GFN1-xTB (tight binding) predicts that W₂S₃Se in P3m1, trigonal (P = 4.5 GPa) has a cell volume per atom of 16 Å^3/atom. DFT-LDA gives ZrBr₄ in P2/c, monoclinic (remark: doubtful) a hole conductivity effective mass (directional harmonic mean) of 0.864 mₑ. r2SCAN meta-GGA gives Sr3MnPtO6 in R-3c a magnetization M of 0.0 μB/atom. PET-OMat-S (machine-learned potential) gives NbSi₅C₆ in P3m1, trigonal ((0001) in-plane biaxial strain of +0.8%) a cell volume per atom of 11 Å^3/atom. r2SCAN meta-GGA gives WTiO₄ in Pmn2₁, orthorhombic (P = 2 GPa) a unit cell dimension a of 2.849 Å, a b-axis lattice constant of 9.524 Å, a c of 4.765 Å, a ρ_calc of 7.596 g/cm3, a mean NN distance of 1.939 Å and a minimum first-shell distance around O of 1.895 Å. GGA-PBE predicts that PtIr3Ge2Si2 in Amm2 has a heat of formation of -0.3 eV/atom. DFT-LDA gives a sheet of SnMgO2 (+2% biaxial strain in its plane) (remark: doubtful: it relaxed to a cell whose proportions differ from the given one's by over 8%) an effective mass of electrons of 0.87 mₑ. GGA-PBEsol gives InScZnO4 in R3m (-3% uniaxial strain along [1-100]) a cell volume per atom of 13 Å^3/atom. SevenNet-0 (machine-learned potential) predicts that PdAs₂ in Pa3̄, cubic has a Voigt–Reuss–Hill shear modulus of 13.08 GPa, a Young's modulus (Voigt–Reuss–Hill average) of 37.77 GPa, a second-order elastic constant C11 of 131.5 GPa, a second-order elastic constant C12 of 102.0 GPa, a second-order elastic constant C44 of 12.09 GPa and a Hill-averaged Poisson ratio of 0.444. GGA-PBEsol predicts that HfGe₂SiO₈ in Cmmm, orthorhombic (+3.6% strain applied along the [010] axis) (remark: doubtful) has a hole conductivity effective mass (directional harmonic mean) of 1.849 mₑ and a strain energy Es of 16.35 meV atom⁻¹. GGA-PBEsol predicts that tetragonal WSi₂ in I4/mmm, tetragonal ((001) in-plane biaxial strain of -0.5%) has a cell volume per atom of 13 Å^3/atom. When unstrained WSi2 (I4/mmm) is measured, the volume is 13.48 Å³/atom (diffraction). DFT-LDA gives IrCo₂ in P3̄m1, trigonal (-1.2% strain applied along the [0001] axis) (remark: not the ground state) a cell volume per atom of 11 Å^3/atom. CHGNet 0.3.0 (machine-learned potential) predicts that body-centered cubic Ti (remark: doubtful: the cell is unstable against strain in DFT) has a second-order elastic constant C11 of 65.72 GPa, a second-order elastic constant C12 of 73.64 GPa and a second-order elastic constant C44 of 16.12 GPa. PBE+D3(BJ) gives InGaS₂ in R3m, rhombohedral ((0001) in-plane biaxial strain of -2%) a hole conductivity effective mass (directional harmonic mean) of 0.360 mₑ, a strain energy Es of 7.069 meV atom⁻¹ and an average in-plane stress (tensile positive) of -2.375 GPa. DFT-LDA gives Mn₃Fe₂Ni₅ in P4/mmm, tetragonal (+1.5% equibiaxial strain in (001), other strain components zero) a density of states within about 0.2 eV of the Fermi energy of 0.991 states/eV per atom, a spin polarisation near the Fermi level of -59.12 % and a maximum site-projected spin moment of 3.443 μ_B. DFT-LDA gives BaCa₂Bi₂ in P3̄m1, trigonal a second-order elastic constant C33 of 40.23 GPa and a second-order elastic constant C44 of 24.56 GPa. r2SCAN meta-GGA gives CuPd₂AuSn₂ in P3̄m1, trigonal a heat of formation of -0.2 eV/atom. GGA-PBEsol gives BaSnHf₂O₆ in Pmm2, orthorhombic ((001) in-plane biaxial strain of -0.8%) (remark: doubtful) a hole conductivity effective mass (directional harmonic mean) of 2.442 mₑ. optB88-vdW gives ZrTi2N3 in P-3m1 a heat of formation of -2.0 eV/atom. rev-vdW-DF2 gives ZnCl₂ in R3̄m, rhombohedral (remark: without LO-TO splitting) a maximum zone-center phonon frequency (no LO-TO splitting) of 251 cm-1. PET-OMAD-S (machine-learned potential) predicts that Sn₇Si₅ in P3m1, trigonal ((0001) in-plane biaxial strain of -2%) has a strain energy Es of 7.069 meV atom⁻¹ and an average in-plane stress (tensile positive) of -2.056 GPa. GGA-PBEsol predicts that HfGeO4 in Cmmm has a lowest optical phonon frequency at Γ (imaginary shown as negative) of 132.0 cm-1, a mean high-frequency relative permittivity of 4.688 and a directionally averaged long-wavelength refractive index of 2.165. MACE-MPA-0 (machine-learned potential) gives Li₄Ag₂ZnSn in R3m, rhombohedral (remark: without LO-TO splitting) a maximum zone-center phonon frequency (no LO-TO splitting) of 342 cm-1. GGA-PBEsol gives TaNbO₅ in P2/m, monoclinic ((010) in-plane biaxial strain of -1%) a theoretical band gap of 1.8 eV. PBE+D3(BJ) gives AuGaS₂ in P6̄m2, hexagonal a cell volume per atom of 22 Å^3/atom. PET-OMat-S (machine-learned potential) gives AgCrS2 in R3m (+2% biaxial strain in the (0001) plane, other dimensions held) a strain energy Es of 6.706 meV atom⁻¹ and an average in-plane stress (tensile positive) of 2.804 GPa. GFN1-xTB (tight binding) predicts that PbSi₅C₆ in P3m1, trigonal (remark: without LO-TO splitting) has a maximum zone-center phonon frequency (no LO-TO splitting) of 871 cm-1. GGA-PBEsol predicts that PtPdGeSi in Pmc2₁, orthorhombic has a theoretical band gap of 0.0 eV. HSE06@PBE predicts that W₃MoSe₄Te₄ in Cm, monoclinic ((100) in-plane biaxial strain of +1.6%) has a theoretical band gap of 1.0 eV. DFT-LDA predicts that FeCo2Pd in P4/mmm has a density of states within about 0.2 eV of the Fermi energy of 0.936 states/eV per atom, an average Fermi velocity of 3.367 10⁵ m/s, a spin polarisation near the Fermi level of -64.24 % and a maximum site-projected spin moment of 2.742 μ_B. GGA-PBE predicts that In2BAs3 in P3m1 (+2% biaxial strain in the (0001) plane) has a cell volume per atom of 25 Å^3/atom. GGA-PBEsol predicts that LuTaO₄ in I4̄m2, tetragonal (remark: doubtful) has an effective mass of electrons of 0.48 mₑ.